When SnPbS2 in Amm2, #38 (under biaxial strain of -0.5% in the (001) plane) is calculated with DFT (LDA), the strain-induced change in total energy is 0.582 meV/atom and the ⟨σ∥⟩ (tension positive) is -0.738 GPa.
When CuYSTe in R-3m, #166 is calculated with r2SCAN+rVV10, the density ρ is 5.338 g/cm³, the nearest-neighbor distance averaged over all atoms is 2.590 Å, the lattice parameter a is 4.389 Å, the c is 34.92 Å and the Cu-site bond length averaged over the 4 nearest neighbours is 2.578 Å.
We ran Stillinger-Weber (force field) on ordered Cd0.5Hg0.5S0.25Se0.75 in P3m1, #156 and found that its bulk modulus K is 56 GPa.
When NbW2S8 in P-3m1 is calculated with vdW-DF2 (remark: doubtful: it relaxed to a cell whose proportions differ from the given one's by over 8%), the formation energy from the elements is -0.72 eV per atom.
When BiGaPt2Zr2 in I-42d, #122 (under biaxial strain of +2% in the (110) plane) is calculated with r2SCAN+D3(BJ)-ATM, the electron band mass is 0.82 m0.
We ran r2SCANh on ordered Cd0.2Hg0.8Se0.2Te0.8 in Imm2, #44 (under biaxial strain of -3% in the (001) plane) and found that its volume is 33.1 Å³ per atom.
We ran PET-OMAD-S (machine-learned potential) on SC16 GaAs in Pa-3 and found that its volume is 20.9 Å³ per atom. As measured, GaAs (F-43m) has a volume of 22.59 Å³/atom (diffraction).
We ran DFT-r2SCAN on CaMnO2 in Pmmn (at 2 GPa) and found that its largest on-site spin moment is 4.382 Bohr magnetons.
We ran MACE-MPA-0 (machine-learned potential) on ZrHfSiO6 in P3m1, #156 and found that its volume is 10.1 Å³ per atom.
When Sn3Br4I2 in P-3m1 is calculated with DFT-HSE06, the calculated minimum direct energy gap is 2.624 eV.
We ran DFT-HSE06 on VMo3S8 in Pmm2, #25 and found that its calculated bandgap energy is 0.00 eV.
When VTiHfSe6 in Cm, #8 (under uniaxial strain of +3% in the [010] direction) is calculated with r2SCAN+D3(BJ), the net magnetic moment μ is 0.14 μ_B/atom.